Simulation summary

compound	space group	case	method	remark	result	measured
kesterite-type MgCu<sub>2</sub>SnS<sub>4</sub>	-	-	GLLB-SC	-	calculated direct band gap 1.507 eV	MgCu2SnS4 (I-4): band gap 1.55 eV (film, optical absorption)
trigonal Hf<sub>3</sub>NbFe<sub>8</sub>	P3m1	-	GGA-PBE	-	net magnetic moment μ 0.97 μ_B/atom	-
hexagonal lithium potassium sulfate	-	-	MACE-MPA-0 (machine-learned potential)	-	cell volume per atom 15.0 Å³/atom	volume 14.12 Å³/atom (diffraction)
trigonal B<sub>2</sub>NP	P3m1	uniaxial ε_[0001] = +3%, ε<sub>⊥</sub> = 0	GFN1-xTB (tight binding)	without LO-TO splitting	highest optical phonon frequency at Γ 899 1/cm	-